Simulation summary

K4PtP2S8 (P-1) by HSE06 -> calculated E_gap 3.29 eV
monoclinic intermetallic BaSr3Ga4In4 (Pm) by PBEsol -> mean density of states in a window of roughly ±0.4 eV centred on E_F 0.358 states/eV per atom
Ba2MnO3 (Immm), on the lattice of Sr2MnO3 by r²SCAN (remark: without LO-TO splitting) -> highest Γ-point phonon frequency 557 cm⁻¹
orthorhombic tantalum vanadium carbide (TaV2C2) (Immm) by PBEsol -> mean density of states in a window of roughly ±0.2 eV centred on E_F 0.479 states/eV per atom, Hill-averaged shear modulus G_H 137.2 GPa, E_Hill 346.6 GPa, Poisson's ratio ν_H in the Hill approximation 0.264, longitudinal wave speed c_L in a polycrystal 6.841 km/s, shear sound speed (polycrystalline) 3.876 km/s
tetragonal zircon BiVO4 (I41/amd) by PBE0 -> calculated E_gap 4.42 eV
tetragonal intermetallic Mg2Sc2Ni (I4/mmm), biaxial ε_∥ = -1%, (001) plane by r²SCAN -> lowest ω_opt(Γ) (< 0 if imaginary) 119.3 cm⁻¹
Zr2Ru3Sn (P-3m1) by RPA@r²SCAN -> E_f -0.69 eV per atom
tetragonal lanthanum nickel phosphide (La2NiP2) (I4/mmm), biaxial ε_∥ = -1.5%, (100) plane by r²SCAN-L -> average volume per atom 24.1 Å^3/atom
rhombohedral nickel fluoride (NiF3) (R-3c), using the PdF3 cell parameters by r²SCAN (remark: doubtful) -> spin polarization near the Fermi level 86.35 %
orthorhombic Ga4PAsSb2 (Pmm2), under uniaxial strain of +1.5% in the [010] direction by PBEsol -> strain energy E_s 1.597 meV per atom, uniaxial stress σ (positive in tension) 1.397 GPa
Heusler HfCu2Al (Fm-3m) by PBEsol -> E_f -0.35 eV per atom
Ca4AsPF2 (Pmm2) by MS0 -> E_f -2.25 eV per atom
tetragonal beryllium tin antimonide (BeSnSb2) (I-42d) by r²SCAN -> elastic tensor component C33 84.94 GPa, elastic tensor component C44 41.69 GPa, Poisson's ratio ν_H in the Hill approximation 0.229, longitudinal wave speed c_L in a polycrystal 4.235 km/s, shear sound speed (polycrystalline) 2.513 km/s, Debye characteristic temperature from elastic data 272.0 K
LiZnSb (F-43m) by PBEsol -> average volume per atom 20.7 Å^3/atom
orthorhombic Ga2BP3 (Imm2) by MACE-MPA-0+D3(BJ) (machine-learned potential) (remark: without LO-TO splitting) -> highest Γ-point phonon frequency 527 cm⁻¹
orthorhombic HfTi2SiO8 (Cmm2), P = 4.5 GPa by PBEsol (remark: without LO-TO splitting) -> highest Γ-point phonon frequency 847 cm⁻¹
FeCo2Ga3 (P4/mmm) by r²SCAN (remark: doubtful: it relaxed to a cell whose proportions differ from the given one's by over 8%) -> E_f -0.12 eV per atom
Pb2GeSn (Pmm2) by LDA -> incompressibility 43 GPa
hexagonal iridium germanide (IrGe) (P63/mmc) by LDA -> Debye characteristic temperature from elastic data 311.5 K [observed: IrGe (orthorhombic MnP-type, Pnma): Debye temperature 158 K (ceramic, calorimetric, low-temperature specific heat fit below 6 K)]
tetragonal intermetallic CaMgInZn3 (I4/mmm) by LDA (remark: doubtful: it includes the strain energy of another functional's geometry) -> E_f -0.11 eV per atom
orthorhombic hafnium lead oxide (HfPbO4) (Pmmm) by PBEsol -> E_f -2.25 eV per atom
monoclinic In2AlGaS2Se2 (Pm) by rev-vdW-DF2 -> electron effective mass m* 0.13 m_0
tetragonal zirconium titanium niobium germanide (Zr4TiNb3Ge4) (I-42m) by r²SCAN+SOC -> mean density of states in a window of roughly ±0.4 eV centred on E_F 0.515 states/eV per atom
rhombohedral Mg4ZnS3Se2 (R3m), biaxial ε_∥ = -1%, (0001) plane by r²SCAN -> average volume per atom 23.1 Å^3/atom